According to HSE06@PBE, TaBiBa2O6 (Pmm2) (same cell size and shape as Pb2BiTaO6) has a calculated Eg^dir of 3.347 eV. Experiment gives TaBiBa2O6 (R-3) a band gap of 3.2 eV (film, 40 nm, optical absorption).

At the PBE level, AlInO3 (I4/mcm) shows a formation enthalpy of -2.10 eV/atom.